Formula	Space group	Case	Theory	Remark	Result	expt.
α-CsPbI$_{3}$	-	-	rSCAN	doubtful: it includes the strain energy of another functional's geometry	formation energy from the elements -1.3 eV atom⁻¹	CsPbI3 (Pnma): formation enthalpy -1.117 eV/atom (solution calorimetry in DMSO)
ZrTiSi$_{2}$	Pmn2$_{1}$	(100) surface plane, film 3.7 angstroms in thickness	PBEsol	-	average DOS within approximately ±0.2 eV of the Fermi level 0.737 states/eV per atom	-
α-cristobalite GeO$_{2}$	P4$_{1}$2$_{1}$2	F$_\text{O}$ center, sublattice concentration 1/16	HSE06@PBE	-	theoretical largest spacing between adjacent energy levels near the Fermi level 2.616 eV; theoretical highest occupied to lowest unoccupied eigenvalue gap 1.616 eV; M$_{tot}$ per cell 1 Bohr magnetons; maximum local spin moment 0.216 Bohr magnetons	undoped GeO2 (rutile, P42/mnm): band gap 4.68 eV
Ga2SeS	P63mc	sheet, 2 layers	LDA	doubtful	E$_{vac}$ − E$_{CBM}$ 4.0 eV	-
Mg$_{2}$PdAg	Cmmm	Hg$_\text{Ag}$ center, biaxial ε$_{∥}$ = +1.2% on (110), doping level 1/8	PW91	-	average DOS within approximately ±0.4 eV of the Fermi level 0.339 states/eV per atom	-
PbFCl-type ZrOS	-	(100) surface plane, film 10.7 angstroms in thickness	r2SCAN+D3(BJ)-ATM	-	E$_{vac}$ − E$_{CBM}$ 4.3 eV	-
VNbO$_{4}$	P$\bar{4}$2$_{1}$m	(100) surface plane, film 9.4 angstroms in thickness	PBEsol	-	magnetization M 0.3 μB per atom	-
Ga2AlN3	I-4m2	neutral Ga-on-Al antisite, 30-atom cell, from the pure elements	PBEsol	-	ΔE$_{f}$ 1.8 eV	-
GeSi$_{5}$N$_{8}$	Pm	O$_\text{N}$ center (site 3 of 8), sublattice concentration 1/16	PBE+D3	-	theoretical largest spacing between adjacent energy levels near the Fermi level 2.260 eV; theoretical highest occupied to lowest unoccupied eigenvalue gap 0.000 eV	-
TaNO	C2/m	(100) surface, 18.6 Å film	RPBE	-	VBM depth below vacuum 6.7 eV	-
SnBiSbTe$_{4}$	R3m	Pb$_\text{Bi}$ center, sublattice concentration 1/4	LDA	doubtful: it includes the strain energy of another functional's geometry	substitutional energy -0.1 eV	-
Ge$_{5}$Si$_{2}$C	P3m1	-	r2SCAN	-	average DOS within approximately ±0.4 eV of the Fermi level 0.079 states/eV per atom	-
Zr2TiN3	P2/m	neutral Zr vacancy (site 3 of 3), 24-atom cell	r2SCAN	-	mean radial shift ⟨Δr⟩ of the defect's first neighbours (negative if inward) 0.073 Å; maximum atomic displacement in the host lattice 0.156 Å	-
CoNiAl2	Pmma	(100) surface, 8.1 Å film	BLYP	-	work function Φ 4.2 eV	-
TlAlBr$_{4}$	C2/m	-	rev-vdW-DF2	-	cell length a 12.24 Å; b lattice parameter 3.806 Å; c-axis lattice parameter 8.222 Å; density ρ 5.128 g/cm3; mean nearest-neighbour (NN) spacing 2.638 Å; conventional unit cell angle β 111.4 degrees	-
HfZrGe$_{2}$O$_{8}$	I$\bar{4}$	Ga$_\text{Ge}$ center (site 2 of 2), sublattice concentration 1/4	PBE	-	theoretical largest spacing between adjacent energy levels near the Fermi level 3.950 eV; theoretical highest occupied to lowest unoccupied eigenvalue gap 0.000 eV	-
zinc-blende TaC	-	(110) surface plane, film 10.1 angstroms in thickness	LDA	-	work function Φ 4.3 eV	TaC (Fm-3m): work function 3.8 eV
In$_{2}$AlPAs$_{2}$	Cm	(010) surface plane, film 4.1 angstroms in thickness	HSE06	-	theoretical lowest direct band-gap energy E$_{dir}$ 2.522 eV	-
Al$_{6}$Se$_{5}$S	-	2D sheet	PBEsol	-	E$_{vac}$ − E$_{CBM}$ 4.0 eV	-
Cs$_{2}$SiF$_{6}$	Fm$\bar{3}$m	(110) surface plane, film 6.3 angstroms in thickness	PET-MAD-S 1.6 (machine-learned potential)	-	specific surface energy 0.2 J m-2	-
α-Ti	-	(10$\bar{1}$0) surface plane, film 10.1 angstroms in thickness	PBEsol	-	mean nearest-neighbour (NN) spacing 2.807 Å; slab thickness between the outermost nuclei 8.228 Å; shortest interatomic distance 2.797 Å	-
B$_{3}$N$_{2}$P	P3m1	neutral V$_\text{B}$ center (next to 3 N), simulation box of 24 atoms	r2SCAN+rVV10	-	average DOS within approximately ±0.4 eV of the Fermi level 0.194 states/eV per atom	-
Ru$_{2}$Pt$_{5}$Ge$_{2}$Si$_{2}$	P3m1	-	MACE-MPA-0 (machine-learned potential)	-	volume 16 Å³ per atom	-
GeSi$_{2}$N$_{4}$	Pm	Se$_\text{N}$ center (site 6 of 8), sublattice concentration 1/16	PBE	-	M$_{tot}$ per cell 1 Bohr magnetons; maximum local spin moment 0.243 Bohr magnetons	-
CsCdIBr2	P4/mmm	-	LDA	doubtful: the cell and its end members may not have kept one structure	excess enthalpy over a mechanical mixture of Pm$\bar{3}$m CsCdBr$_{3}$ and Pm$\bar{3}$m CsCdI$_{3}$ 10.09 meV/atom	-
TiTaAl4	Amm2	Cd substituting for Al (site 2 of 4), 1 in 24	r2SCAN	-	average DOS within approximately ±0.4 eV of the Fermi level 0.390 states/eV per atom	-
NiAgIn	P3m1	-	PBEsol	without LO-TO splitting	ω$_{max}$(Γ) 190 cm⁻¹	-
NbWS$_{2}$Se$_{2}$	P$\bar{6}$m2	neutral V$_\text{Nb}$ center, simulation box of 24 atoms	PBE	doubtful	average DOS within approximately ±0.4 eV of the Fermi level 0.230 states/eV per atom	-
Ga2Sb2SeSTe4	Imm2	-	PET-OMat-S (machine-learned potential)	-	volume 28 Å³ per atom	-
HfTiO$_{4}$	I4$_{1}$/a	-	PBE+U	doubtful: it includes the strain energy of another functional's geometry	excess enthalpy over a mechanical mixture of P42/nmc HfO$_{2}$ and P42/nmc TiO$_{2}$ -50.53 meV/atom	-
InAlAsSb	P3m1	-	HSEsol	-	theoretical largest spacing between adjacent energy levels near the Fermi level 0.685 eV; theoretical highest occupied to lowest unoccupied eigenvalue gap 0.685 eV	-
SrZrTe6	Amm2	sheet, 2 layers	vdW-DF-C09	doubtful	cleavage energy E$_{cl}$ 0.5 J m-2	-